D024 TiPd₃ | r2SCAN-L | E_form -0.60 eV/atom; vs experiment: formation enthalpy -260 kJ/mol
cesium hydroxide [Cmc2₁] | r²SCAN | E_form -1.39 eV/atom; vs experiment: CsOH (II): formation enthalpy -407 kJ/mol
SrBi2O6 [P-31m] | HSE06 | E_form -1.31 eV/atom
BaZnOS [Cmcm] | PBEsol | E_form -1.86 eV/atom